B2 cesium auride by r²SCAN+D4 => cell parameter a 4.243 Å; vs observed: a = 4.262 Å (diffraction)
orthorhombic praseodymium scandate by r²SCAN0 => cell parameter a 5.787 Å, b-axis length 8.018 Å, c-axis length 5.598 Å; vs observed: a = 5.78, b = 8.025, c = 5.608 Å (diffraction, on the paper's own axes)
CdI2-type MgI2 in P-3m1 by r²SCAN-L => cell parameter a 4.164 Å, c-axis length 7.121 Å; vs observed: a = 4.157 Å (CdI2 type)
copper diphosphide in P2_1/c by r2SCAN => cell parameter a 5.769 Å, b-axis length 4.793 Å, c-axis length 7.506 Å, β 112.53 degrees; vs observed: a = 5.8, b = 4.806, c = 7.526 Å (X-ray diffraction, on the paper's own axes)